| Crystal | Space group | Functional | Result | experiment |
|---|---|---|---|---|
| Zn2(NH2)F3 | Pc | r2SCAN+rVV10 | formation energy -1.60 eV per atom | - |
| ScZn9Sb2 | P321 | r2SCAN+rVV10 | formation energy -0.08 eV per atom | - |
| CaPd2Al2 | I4/mmm | DFT (r2SCAN) | volume 18.9 Å³ per atom | - |
| Na2PtTe2 | Immm | hybrid DFT (HSE06) | calculated band gap 0.88 eV | - |
| KAsS2 | Cc | r2SCAN+rVV10 | calculated least direct gap 2.69 eV | - |
| Hf2SnC MAX phase | P63/mmc | DFT (r2SCAN) | volume 17.3 Å³ per atom | - |
| TlAlS2 | C2/c | r2SCAN+rVV10 | density 5.00 g/cm³; energy above competing phases -54 meV/atom; cohesive energy 4.11 eV/atom | - |
| Zr(SO4)2 | P-3m1 | DFT (r2SCAN) | volume 13.4 Å³ per atom | Zr(SO4)2 (Pnma): volume = 11.60 Å³/atom (diffraction) |